Simulation summary

Q: What does DFT (r2SCAN) give for MnFe2Pd4Ni5 intermetallic [Pmm2]?
A: The density of states within about 0.4 eV of the Fermi level is 0.550 states/eV per atom, the spin polarisation near the Fermi level is -49.75 % and the largest spin moment on one atom is 3.772 μB.

Q: What does WC give for AgAuCd2Bi2 intermetallic [R3m] (biaxially strained by -0.5% in the (0001) plane)?
A: The density of states within about 0.2 eV of the Fermi level is 0.360 states/eV per atom.

Task: estimate the PET-OMat-S+D3(BJ) (machine-learned potential) result for MgSiN2 [R3m] (biaxially strained by +1.5% in the (0001) plane).
Answer: volume 11.1 Å³/atom

Q: What does GW (G0W0 from PBE) give for the lithium hydride LiH [Fm-3m] (ε_biax = -3.6% in the (111) plane, all other strains zero)?
A: The calculated band gap is 4.75 eV.

Q: What does DFT (LDA) give for the cadmium manganese sulfide CdMnS2 [Cm] (-1.2% uniaxial deformation along [100])?
A: The hole mass (harmonic mean over directions) is 0.827 m_e, the largest spin moment on one atom is 4.399 μB, the energy relative to the unstrained cell is 0.500 meV/atom and the uniaxial stress, positive in tension is -0.601 GPa.

Task: estimate the PBE+U result for the sodium silver vanadium fluoride NaAg2VF6 [P21/c].
Answer: formation energy -2.40 eV/atom

Q: What does DFT-PBEsol give for the magnesium zinc oxide Mg3Zn2O5 [C2/m] (ε = +3% along [001], all other strain components zero)?
A: The calculated smallest direct gap is 2.601 eV.

Q: What does DFT (LDA) give for the cadmium fluoride CdF2 [P3121]?
A: The calculated band gap is 1.96 eV.
Measurements on CdF2 (Fm-3m) find a band gap of 8.0 eV (approximate value).

Q: What does MACE-MPA-0 (machine-learned potential) give for the iron gallium oxide Fe3GaO6 [R3]?
A: The volume is 10.6 Å³/atom.

Q: What does PET-MAD-S 1.6 (machine-learned potential) give for TiNb5N6 [P-6m2]?
A: The volume is 10.5 Å³/atom.

Q: What does DFT (r2SCAN) give for 27R-SiC (+3% uniaxial deformation along [0001])?
A: The calculated band gap is 2.24 eV.
As measured, unstrained SiC (2H, P63mc) has a band gap of 3.3 eV (298 K, indirect, approximate).

Task: estimate the EAM (force field) result for Fe3Co2Ni7 intermetallic [Pmmm].
Answer: volume 11.1 Å³/atom

Q: What does WC give for the scandium iron antimonide Sc6FeSb2 [P-62m]?
A: The density of states within about 0.2 eV of the Fermi level is 0.954 states/eV per atom.

Task: estimate the rVV10 result for the palladium telluride PdTe2 [P-3m1].
Answer: volume 26.3 Å³/atom
When it is measured, the volume is 23.90 Å³/atom (113 K, diffraction).

Q: What does DFT (r2SCAN) give for the potassium scandium iron oxide KScFe2O4 [P4/mmm]?
A: The density of states within about 0.2 eV of the Fermi level is 0.214 states/eV per atom, the spin polarisation near the Fermi level is -50.66 % and the largest spin moment on one atom is 3.304 μB.

Q: What does hybrid DFT (HSE06) give for Al4AsSb3 [P-43m]?
A: The calculated smallest direct gap is 1.575 eV.

Q: What does DFT-PBEsol give for MAX-phase Hf2AlC?
A: The volume is 16.3 Å³/atom.

Task: estimate the DFT-PBEsol result for half-Heusler TiNiSi.
Answer: density 5.327 g/cm³, mean distance to the nearest neighbour 2.389 Å, lattice constant a 5.517 Å and mean distance from the Ti site to its 4 nearest neighbours 2.389 Å

Q: What does DFT-PBEsol give for the nickel silicide NiSi [Pmmn] (biaxially strained by +1.2% in the (010) plane)?
A: The density of states within about 0.2 eV of the Fermi level is 0.279 states/eV per atom, the mean Fermi velocity is 5.878 10⁵ m/s, the energy relative to the unstrained cell is 2.278 meV/atom and the mean in-plane stress, positive in tension is 2.443 GPa.

Task: estimate the GW (G0W0 from LDA) result for half-Heusler TaFeSb.
Answer: calculated band gap 0.79 eV
In the lab, it shows a band gap of 0.53 eV (room-temperature FTIR reflectance).

Task: estimate the PBE+U result for wolframite-type MnMoO4.
Answer: calculated gap between filled and empty bands at the mesh's k-points, which can be wider than the band gap (0 if under 0.1 eV) 2.15 eV

Task: estimate the DFT-PBEsol result for CoPt2Al2 intermetallic [Imm2].
Answer: calculated band gap 0.00 eV

Q: What does PET-OMat-S (machine-learned potential) give for L12 Ni3Si (at the lattice parameters of Ni3Ge)?
A: The bulk modulus is 159 GPa.

Task: estimate the DFT-PBE result for the titanium sulfide TiS [P63/mmc] (biaxially strained by +2.25% in the (0001) plane).
Answer: density of states within about 0.2 eV of the Fermi level 0.771 states/eV per atom, mean Fermi velocity 2.688 10⁵ m/s, energy relative to the unstrained cell 10.29 meV/atom and mean in-plane stress, positive in tension 4.428 GPa